{"compound": "ordered Mg0.5Hg0.5S", "space_group": "P3m1, trigonal", "method": "r²SCAN", "theoretical smallest direct gap [eV]": 1.164}
{"compound": "Na3CaYS4", "space_group": "P-43m, cubic", "system": "with the lattice vectors of Na3CaYSe4", "method": "PBE0@PBE", "theoretical smallest direct gap [eV]": 4.529}
{"compound": "Xe", "space_group": "Fm-3m, cubic", "method": "rVV10", "theoretical smallest direct gap [eV]": 5.734, "expt.": "Xe (solid, Fm-3m): band gap 9.33 eV"}
{"compound": "InSe", "space_group": "C2/m", "system": "-1.5% biaxial strain in the (100) plane", "method": "r2SCAN+D3(BJ)", "remark": "doubtful: it relaxed to a cell whose proportions differ from the given one's by over 8%", "theoretical smallest direct gap [eV]": 1.643, "expt.": "unstrained InSe (rhombohedral, R3m): smallest direct gap 1.35 eV"}
{"compound": "MgSnSSe", "space_group": "P63mc, hexagonal", "method": "DFT-LDA", "theoretical smallest direct gap [eV]": 1.645}
{"compound": "C6H8N2", "space_group": "P21/c, monoclinic", "system": "3 GPa", "method": "evGW0@r2SCAN", "theoretical smallest direct gap [eV]": 5.406}
{"compound": "rock-salt CdS", "space_group": "Fm-3m", "system": "at 7.5 GPa", "method": "WC", "remark": "doubtful: the gap is so narrow that the bands may be crossed or inverted", "theoretical smallest direct gap [eV]": 2.336, "expt.": "CdS (P63mc) at ambient pressure: band gap 2.5 eV (298 K)"}
{"compound": "ordered ZnSn0.75Si0.25P2", "space_group": "C2, monoclinic", "method": "HSE", "theoretical smallest direct gap [eV]": 2.081}
{"compound": "ZnGaAsS", "space_group": "R3m, rhombohedral", "system": "-0.8% equibiaxial strain in (0001)", "method": "r2SCANh", "theoretical smallest direct gap [eV]": 1.950}
{"compound": "antiperovskite Ba3SnO", "space_group": "Pm-3m, cubic", "method": "LC-ωPBE", "theoretical smallest direct gap [eV]": 3.486}
{"compound": "RuO4", "space_group": "C2/c", "system": "+0.75% uniaxial strain along [100]", "method": "HSE06+D3(BJ)", "theoretical smallest direct gap [eV]": 3.574, "median energy of the optical transitions [eV]": 6.327}
{"compound": "GeSe2", "space_group": "I-42d, tetragonal", "system": "-1% equibiaxial strain in (110)", "method": "MVS", "theoretical smallest direct gap [eV]": 2.815, "expt.": "unstrained GeSe2 (P21/c): band gap 2.5 eV (crystalline)"}
{"compound": "C6HI2N3O6", "space_group": "C2, monoclinic", "method": "rVV10", "theoretical smallest direct gap [eV]": 1.717}
{"compound": "K2NiF4-type Ba2ZrO4", "method": "r²SCAN", "theoretical smallest direct gap [eV]": 3.767}
{"compound": "C10H16N2O2", "space_group": "P-1", "system": "at 1 GPa", "method": "DD-RSH-CAM", "theoretical smallest direct gap [eV]": 6.032}
{"compound": "CS2", "space_group": "P42/mnm, tetragonal", "method": "HSE03", "theoretical smallest direct gap [eV]": 3.833}
{"compound": "ordered Mg0.4Hg0.2Zn0.4Te", "space_group": "R3m, rhombohedral", "method": "GGA-PBEsol", "theoretical smallest direct gap [eV]": 0.535}
{"compound": "Al2SeSCl2", "space_group": "Pm, monoclinic", "system": "+2.4% [010] uniaxial strain, lateral dimensions fixed", "method": "MN12-SX", "theoretical smallest direct gap [eV]": 4.760, "hole mass (harmonic mean over directions) [m_e]": 2.103, "median energy of the optical transitions [eV]": 8.869}
{"compound": "ZrRuCoAl", "space_group": "F-43m, cubic", "system": "with the lattice vectors of ZrRuCoGa", "method": "HSEsol", "remark": "doubtful", "theoretical smallest direct gap [eV]": 0.667}
{"compound": "As6S2Te7", "space_group": "C2/m, monoclinic", "system": "with the lattice vectors of Sb6S2Te7", "method": "HSE06+D3(BJ)", "theoretical smallest direct gap [eV]": 0.439}
{"compound": "BaAg2SiO3Se", "space_group": "Cmm2, orthorhombic", "system": "-2% equibiaxial strain in (100)", "method": "HSE", "theoretical smallest direct gap [eV]": 1.837, "hole mass (harmonic mean over directions) [m_e]": 1.296, "energy relative to the unstrained cell [meV/atom]": 3.457, "mean in-plane stress, positive in tension [GPa]": -1.553}
{"compound": "C16H11BrO", "space_group": "P21/c", "system": "at 2 GPa", "method": "rev-vdW-DF2", "theoretical smallest direct gap [eV]": 1.846}
{"compound": "CTe2", "space_group": "P42/mnm, tetragonal", "method": "B3PW91", "theoretical smallest direct gap [eV]": 2.866}
{"compound": "NaLiGeTeO6", "space_group": "R3", "system": "+2% biaxial strain in the (0001) plane", "method": "GGA-PBEsol", "theoretical smallest direct gap [eV]": 2.924}
{"compound": "C2Cl2FNS", "space_group": "P212121, orthorhombic", "system": "+1.2% equibiaxial strain in (001)", "method": "HSEsol", "theoretical smallest direct gap [eV]": 5.175}
{"compound": "Li2SrNb2O7", "space_group": "I4/mmm, tetragonal", "system": "+1% biaxial (001) strain at constant perpendicular cell length", "method": "optB86b-vdW", "theoretical smallest direct gap [eV]": 2.060}
{"compound": "CsBrF2", "space_group": "R-3m, rhombohedral", "method": "PBEsol+SOC", "theoretical smallest direct gap [eV]": 3.081}
{"compound": "MgScAlTe4", "space_group": "I-4, tetragonal", "system": "-0.5% axial strain in the [110] direction", "method": "r2SCANh", "theoretical smallest direct gap [eV]": 2.551}
{"compound": "Zn3Ga2Se6", "space_group": "R3", "system": "+2% biaxial strain in the (10-10) plane", "method": "HSE", "theoretical smallest direct gap [eV]": 2.146}
{"compound": "ordered As2Se0.25S1.25Te1.5", "space_group": "Pm, monoclinic", "method": "HSE06+D3(BJ)", "theoretical smallest direct gap [eV]": 0.741}
{"compound": "ZrSeTe", "space_group": "I212121, orthorhombic", "system": "+1% [010] uniaxial strain, lateral dimensions fixed", "method": "HSE", "theoretical smallest direct gap [eV]": 2.128, "median energy of the optical transitions [eV]": 4.678, "energy relative to the unstrained cell [meV/atom]": 0.148, "uniaxial stress, positive in tension [GPa]": 0.166}
{"compound": "ordered Zr0.2Ti0.8O2", "space_group": "P-3m1, trigonal", "method": "r²SCAN", "theoretical smallest direct gap [eV]": 2.921, "expt.": "Zr0.2Ti0.8O2 (I41/amd): band gap 3.29 eV (nanostructure, UV/vis spectroscopy)"}